First-principles data

Experiment gives UMn2Ge2 (I4/mmm) a net moment of 1.2 μB/atom (roughly, at a low temperature, by pulsed-field magnetisation, on a single crystal).
Task: estimate the PBEsol+SOC result for uranium manganese germanide (UMn2Ge2) (I4/mmm) (remark: doubtful: the run may have ended in a false, metastable or unconverged electronic or spin state).
Answer: net magnetic moment 1.03 μB per atom

Task: estimate the MACE-MPA-0 (machine-learned potential) result for MgV5O12 (C2).
Answer: volume 14.3 Å³ per atom

Q: What does HSE06 give for K6GaBAs4 (C2)?
A: The formation energy is -0.43 eV per atom.

Task: estimate the PBEsol result for intermetallic FePt5 (C2/m) (+1% biaxial strain in the (100) plane).
Answer: net magnetic moment 0.75 μB per atom

Q: What does HSE06 give for gold tantalum selenide (Au2TaSe) (R-3m)?
A: The volume is 20.2 Å³ per atom.

Q: What does r²SCAN give for intermetallic CaYAu2Sn2 (P-3m1) (on the lattice of CaYCu2Sn2)?
A: The mean distance to the nearest neighbour is 2.802 Å and the mean distance from the Au site to its 3 nearest neighbours is 2.624 Å.

Q: What does r²SCAN give for Y3TaS7 (Cmcm)?
A: The volume is 23.2 Å³ per atom.

Task: estimate the r²SCAN result for Cs2HfF4Cl2 (C2/m).
Answer: bulk modulus 15 GPa

Task: estimate the mTASK result for C12H14Cl2P2O8 (P-1) (remark: doubtful).
Answer: mean electron effective mass 2.41 electron masses

Q: What does rSCAN give for NaVBr6 (F-43m)?
A: The volume is 32.5 Å³ per atom.

In the lab, Ti2N (P42/mnm) shows a volume of 12.37 Å³/atom (diffraction).
Q: What does r²SCAN give for ε-Ti2N?
A: The volume is 12.3 Å³ per atom.

Q: What does N12 give for magnesium lanthanum tantalum oxide (Mg2LaTaO6) (R-3)?
A: The volume is 12.5 Å³ per atom.

Task: estimate the r²SCAN+rVV10+SOC result for niobium zirconium tungsten carbide (NbZrW2C4) (P2/m).
Answer: density of states within about 0.4 eV of the Fermi level 0.338 states/eV per atom

Task: estimate the rev-vdW-DF2 result for BiSbS4 (P-1).
Answer: volume 23.6 Å³ per atom

Task: estimate the r²SCAN result for intermetallic CrMn2Pd (Fm-3m).
Answer: volume 15.6 Å³ per atom

Q: What does MACE-MPA-0 (machine-learned potential) give for Cd4PbTe5 (R-3m) (at 4.5 GPa)?
A: The volume is 27.7 Å³ per atom.

Q: What does DD-RSH-CAM give for Al2SiSe (I-42d) (at 4 GPa)?
A: The computed band gap is 1.67 eV.

Task: estimate the PBEsol result for MnRh (Pmma) (remark: not the ground state; doubtful).
Answer: density of states within about 0.2 eV of the Fermi level 0.982 states/eV per atom and mean Fermi velocity 3.450 10⁵ m/s

Q: What does WC give for Ga3N2As (I-4m2)?
A: The density of states within about 0.2 eV of the Fermi level is 0.093 states/eV per atom.

Task: estimate the MVS result for TaW3Se8 (P-6m2) (-2% uniaxial strain along [11-20]).
Answer: density of states within about 0.4 eV of the Fermi level 0.177 states/eV per atom

Task: estimate the mTASK result for In2CrO6 (I-42m) (on the lattice of In2MoO6).
Answer: computed band gap 2.43 eV

Task: estimate the HSE06 result for double perovskite NaLa2TaO6 (+3% shear strain between [010] and [001]).
Answer: computed smallest direct gap 5.856 eV, energy relative to the unstrained cell 2.586 meV/atom and shear stress 1.969 GPa

Q: What does SOGGA give for intermetallic Ti4CoPt (P4/mmm)?
A: The volume is 14.5 Å³ per atom.

Q: What does r²SCAN give for intermetallic LaNi (P6_3/mmc)?
A: The density of states within about 0.2 eV of the Fermi level is 0.914 states/eV per atom and the mean Fermi velocity is 3.703 10⁵ m/s.

Q: What does r²SCAN give for Hf3GeO (Cmcm) (+1.2% uniaxial strain along [100])?
A: The longest distance from Ge to its first shell of neighbours is 2.806 Å and the mean transverse strain is -0.396 %.

Task: estimate the HSE06 result for SrAg2SnS3Se (P1) (+1.5% uniaxial strain along [010]).
Answer: lattice constant a 6.353 Å, lattice constant b 6.512 Å, lattice constant c 6.388 Å, density 4.900 g/cm³, mean distance to the nearest neighbour 2.522 Å and shortest distance from Sr to its first shell of neighbours 3.134 Å

Q: What does r²SCAN give for intermetallic TiRh6Al5 (Cmmm)?
A: The formation energy is -1.14 eV per atom.

Task: estimate the PET-OMAD-S (machine-learned potential) result for intermetallic Cu7Pb (Fm-3m).
Answer: shear modulus (Hill average) 40.02 GPa, Young's modulus (Hill average) 108.8 GPa, elastic constant C11 154.7 GPa, elastic constant C12 116.9 GPa, elastic constant C44 65.79 GPa and Poisson's ratio (Hill average) 0.360

Q: What does MACE-MPA-0 (machine-learned potential) give for calcium cadmium oxide (CaCd2O3) (Cmmm)?
A: The lowest optical phonon at the zone centre (negative if imaginary) is -181.8 cm⁻¹.

Q: What does TASK give for In2B3N5 (I-4m2) (remark: doubtful)?
A: The hole mass (harmonic mean over directions) is 0.525 m_e.

Q: What does PBEsol give for NiAs-type ZrTe (P6_3/mmc)?
A: The formation energy is -0.94 eV per atom.

Task: estimate the PBEsol result for Pd2AuSn (P4/mmm).
Answer: density 13.33 g/cm³, mean distance to the nearest neighbour 2.827 Å, lattice constant a 4.125 Å, lattice constant c 3.867 Å and mean distance from the Au site to its 12 nearest neighbours 2.857 Å